First-principles data

- (11-20)-oriented Y2NO surface (space group #166), 10.2 Å film: r²SCAN work function 3.1 eV
- (11-20)-oriented CaCsSbBr6 surface (space group #149), 14.7 Å film: optB88-vdW electron affinity 3.8 eV
- IrRuO4 (space group #65), neutral vacancy on the O sublattice (V_O) (next to 2 Ir and 1 Ru), 24-atom cell, from the pure elements: MACE-MPA-0 (machine-learned potential) formation energy 3.8 eV
- (100)-oriented AlIr2TaSr surface (space group #119), 6.3 Å film: vdW-DF-cx density of states within about 0.2 eV of the Fermi level 0.659 states/eV per atom
- (100)-oriented Pd2MgCa2 surface (space group #71), 6.5 Å film: mBEEF (remark: doubtful: it includes the strain energy of another functional's geometry) surface energy 0.9 J/m2
- CuIn (space group I4/m), (100) surface, 9.4 Å film: HISS (remark: doubtful: it includes the strain energy of another functional's geometry) surface energy 0.9 J/m2
- InGaAl2P4 (space group I-4): GGA-PBEsol calculated widest gap near the Fermi level 1.556 eV, calculated gap between filled and empty levels 1.556 eV
- NbTiCAs (space group #164), N incorporated on the C sublattice (N_C) (next to 6 Nb), 1 in 8: OFR2 density of states within about 0.4 eV of the Fermi level 0.306 states/eV per atom
- TaW3S2Se6 (space group P-6m2): optB88-vdW bulk modulus 50 GPa
- barium magnesium fluoride (BaMgF4) (space group #36), Cu incorporated on the Mg sublattice (Cu_Mg), 1 in 4: GGA-PBEsol substitution energy 6.2 eV
- W7Mo (space group R-3m), neutral N interstitial, 32-atom cell, W-rich: GGA-PBEsol formation energy 1.0 eV
- AlZn4Pd3La2 (space group #115), neutral interstitial He atom (He_i), 30-atom cell: r2SCAN+SOC density of states within about 0.4 eV of the Fermi level 0.490 states/eV per atom
- (100)-oriented Mo3W2V3 surface (space group #71), 4.6 Å film: r2SCAN+SOC density of states within about 0.2 eV of the Fermi level 1.150 states/eV per atom
- (010)-oriented Pt2B surface (space group #58), 5.6 Å film: PET-OMat-S (machine-learned potential) surface energy 1.7 J/m2
- Hf6GeAs2 (space group #157), neutral vacancy on the As sublattice (V_As), 27-atom cell: GGA-PBEsol density of states within about 0.4 eV of the Fermi level 0.539 states/eV per atom
- ordered In0.25Ga0.75P0.5As0.5 (space group #38), Se incorporated on the As sublattice (Se_As), 1 in 8: r2SCAN+D3(BJ) calculated widest gap near the Fermi level 0.927 eV, calculated gap between filled and empty levels 0.000 eV
- BiUTe (space group #129), neutral Bi-on-U antisite (Bi_U), 24-atom cell: PBEsol+SOC density of states within about 0.4 eV of the Fermi level 1.722 states/eV per atom, net spin moment of the cell 14.91 μB, largest spin moment on one atom 2.053 μB, largest orbital moment on one atom, in size 3.336 μB
- Ba2HfOS3 (space group Immm), (010) surface, 10.0 Å film: HSE06 calculated smallest direct gap 2.751 eV
- InSiS3 (space group #162), two-dimensional structure, 2 layers: HSE06+D3 calculated band gap 2.7 eV
- MnSc3Mg2S8 (space group #166), neutral interstitial Cu atom (Cu_i), 28-atom cell: HSE12s net spin moment of the cell 9 μB, largest spin moment on one atom 4.404 μB
- Hf5In (space group P-62m): GGA-PBEsol formation energy -0.1 eV/atom
- In3Au3Pd2 (space group #157): HSE06 density of states within about 0.4 eV of the Fermi level 0.184 states/eV per atom
- Fe2CoNi (space group P-6m2), neutral Fe-on-Co antisite, 36-atom cell: r²SCAN density of states within about 0.4 eV of the Fermi level 0.876 states/eV per atom, spin polarisation near the Fermi level -69.27 %, net spin moment of the cell 71.48 μB, largest spin moment on one atom 2.942 μB
- Sc5SnBi4 (space group I4/m), (100) surface, 9.4 Å film: LDA (remark: doubtful: it includes the strain energy of another functional's geometry) surface energy 1.0 J/m2
- TiFeO4 (space group I-4m2): mBEEF density of states within about 0.4 eV of the Fermi level 0.166 states/eV per atom, spin polarisation near the Fermi level 38.72 %, largest spin moment on one atom 3.455 μB
- SnZn5Y6 (space group #71), Sc incorporated on the Y sublattice (Sc_Y) (next to 1 Sn, 6 Y and 7 Zn), 16.7% Sc: r²SCAN density of states within about 0.4 eV of the Fermi level 0.645 states/eV per atom
- PbSnBe2Sb4 (space group #82): HSE06 calculated band gap 0.0 eV
- ferroelectric lithium niobate (space group #161), Te incorporated on the Li sublattice (Te_Li), 1 in 8: r²SCAN (remark: doubtful: the moment doesn't fit the electron count, so bands are partly filled on this k-mesh) calculated widest gap near the Fermi level 2.318 eV, calculated gap between filled and empty levels 0.000 eV; vs lab value: undoped LiNbO3 (R3c): band gap = 3.88 eV (UV absorption edge)
- thallium bromide (TlBr) (space group #63), two-dimensional structure, 1 layer: HSE06+BSE binding energy of the lowest direct exciton 0.937 eV, energy of the lowest bright exciton 2.918 eV
- Ti3Ru4Al (space group Pmmm): r²SCAN density of states within about 0.4 eV of the Fermi level 0.383 states/eV per atom
- (110)-oriented AgAu2Nb surface (space group #123), 8.1 Å film: GGA-PBEsol surface energy 1.7 J/m2
- (11-20)-oriented Mo3Ti2 surface (space group #166), 6.6 Å film: r2SCAN+SOC calculated band gap 0.0 eV